{"formula": "Cu4Zn4AsP3", "sg": "P-43m", "xc": "r2SCAN meta-GGA", "formation energy [eV/atom]": -0.11}
{"formula": "SrZrO3", "sg": "Pnma", "xc": "r2SCAN meta-GGA", "remark": "doubtful: it includes the strain energy of another functional's geometry", "formation energy [eV/atom]": -3.64, "lab value": "formation enthalpy -1768 kJ/mol (orthorhombic perovskite, powder, 298.15 K, emf third-law analysis combined with binary oxide data)"}
{"formula": "ZnTiCS", "sg": "R3m", "xc": "r2SCAN meta-GGA", "formation energy [eV/atom]": -0.29}
{"formula": "GaSe", "sg": "Fm-3m", "xc": "vdW-DF-C09", "formation energy [eV/atom]": -0.46, "lab value": "GaSe (phase not stated): formation enthalpy -161.2 kJ/mol"}
{"formula": "InAl₃O₆", "sg": "R3", "xc": "r2SCAN meta-GGA", "remark": "doubtful: it includes the strain energy of another functional's geometry", "formation energy [eV/atom]": -2.94}
{"formula": "Mn₂CoPd", "sg": "P-6m2", "xc": "DFT (PBE)", "remark": "not the ground state", "formation energy [eV/atom]": 0.13}
{"formula": "LaPtSb", "sg": "P-6m2", "xc": "r2SCAN meta-GGA", "formation energy [eV/atom]": -1.33}
{"formula": "Ge₂ZrHfO₆", "sg": "Amm2", "xc": "DFT-LDA", "remark": "doubtful: it includes the strain energy of another functional's geometry", "formation energy [eV/atom]": -2.66}